DFT results

Ta5Pd2 (I4/mmm) by EAM (force field) → bulk modulus B 178 GPa
half-Heusler ScPtSb, -2% (110) biaxial strain by r2SCAN → lowest optical phonon frequency at Γ (imaginary shown as negative) 154.2 cm^-1, Tr(κ$_{L}$)/3 at room temperature 13.80 W/mK, isotropic average of the lattice thermal conductivity tensor at room temperature in the absence of isotopic disorder 13.90 W/mK
Ta$_{3}$MoAl$_{2}$C$_{2}$ (P3m1) by TM → electronic density of states near the Fermi level (within about 0.2 eV) 0.347 states/eV per atom
BeAg2GeS4 (I-4), +3.38% [110]/[001] shear strain by HSE06 → calculated E$_{g}$^dir 2.688 eV
PdPtSb2 (P-3m1) by r2SCAN+rVV10 → average volume per atom 20.5 Å^3/atom
La2Ru4Si3GeN2 (Amm2) by r2SCAN → average volume per atom 16.4 Å^3/atom
MgZn4S4Se (R3m) by LC-ωPBE → calculated E$_{g}$^dir 7.612 eV
CoFeGe4Mn2Y2 (C222) by HSE06 → formation energy from the elements -0.57 eV/atom
CrAu$_{4}$ (C2/m), +3% (001) biaxial strain by PBEsol → cell parameter a 9.337 Å, b-axis lattice constant 4.097 Å, c-axis lattice parameter 6.445 Å, density 16.56 g cm⁻³, average distance from each atom to its closest neighbor 2.802 Å, minimum distance from Cr to its nearest neighbors 2.798 Å
α-sodium cobalt oxide, +2% (0001) biaxial strain by HSE06 → calculated band gap E$_{g}$ 3.92 eV
SrCa$_{2}$F$_{6}$ (P-31m), ε$_{biax}$ = +1.6% in the (0001) plane, all other strains zero by PET-OMat-S (machine-learned potential) → lowest optical phonon frequency at Γ (imaginary shown as negative) 96.49 cm^-1
Cr3Si-type Nb$_{3}$Rh, +1% (111) biaxial strain by MACE-MPA-0 (machine-learned potential) → average volume per atom 17.5 Å^3/atom; vs lab value: unstrained Nb3Rh (Pm-3n): volume 16.73 Å³/atom (diffraction)
ScIrRhAl (I-4m2) by BEEF-vdW → average volume per atom 15.3 Å^3/atom
CaAuCuGe$_{2}$ (I-4m2) by HISS+SOC → calculated band gap E$_{g}$ 0.00 eV
ScPtAl (P-62m) by PET-MAD-S 1.6 (machine-learned potential) → shear modulus (VRH average) 29.20 GPa, Hill-averaged Young's modulus 80.58 GPa, second-order elastic constant C$_{11}$ 183.7 GPa, second-order elastic constant C$_{12}$ 86.45 GPa, second-order elastic constant C$_{13}$ 119.0 GPa, second-order elastic constant C$_{33}$ 109.9 GPa
In$_{3}$GaSe$_{2}$S$_{2}$ (R3m), +1% (0001) biaxial strain by MGGAC → calculated E$_{g}$^dir 1.640 eV